Computed values

Q: What does DFT-HSE06 give for BiCaF$_6$K [P-6]?
A: The calculated minimum direct energy gap is 7.10 eV and the density is 5.28 g/cm³.

Q: What does AFQMC on the volume (against r2SCAN+rVV10) give for cubic sodium tetrathioantimonate?
A: The AFQMC volume correction is 0.6 %.

Task: estimate the DFT-r2SCAN result for NbSeF [P63mc].
Answer: magnetic moment 0.00 μ_B/atom

Task: estimate the DFT-r2SCAN result for cubic Au₄BiCe [F-43m].
Answer: formation enthalpy -0.45 eV/atom

Q: What does DFT-PBE give for Al3CrO6 [R-3]?
A: The calculated minimum direct energy gap is 2.54 eV.

Task: estimate the RPBE against the same mixture result for BaBeSi [P6$_3$/mmc] (compare: mixture).
Answer: E$_{RPBE}$(compound) − E$_{RPBE}$(competing-phase mixture) 127 meV per atom

Q: What does DFT-r2SCAN give for PtRuTa [I4mm]?
A: The G is 68 GPa and the Young's modulus (Y) is 186 GPa.

Q: What does DFT-PBE give for CeScSi-type GdGeTi?
A: The atomic volume is 21.6 Å^3/atom.
As measured, it has a volume of 21.33 Å³/atom (diffraction).

Q: What does DFT-HSE06 give for NbRb$_3$S$_4$ [I-43m]?
A: The calculated minimum direct energy gap is 3.22 eV.

Task: estimate the DFT-r2SCAN result for C$_2$Mo$_2$Ta [R-3m].
Answer: magnetic moment 0.00 μ_B/atom

Q: What does PBEsol+DMFT at 600 K, paramagnetic give for Li$_5$O$_8$Rh$_3$ [R-3m] (double counting: following, kelvin: 600)?
A: The DMFT gap in the paramagnetic phase is 0.0 eV, the largest dynamically screened local magnetic moment along a single axis in the paramagnetic phase (DMFT) is 0.3 Bohr magnetons and the largest instantaneous local magnetic moment along one axis from DMFT is 1.25 Bohr magnetons.

Task: estimate the DFT-r2SCAN result for AgF$_8$HgNa$_4$ [I4/mmm].
Answer: calculated minimum direct energy gap 0.91 eV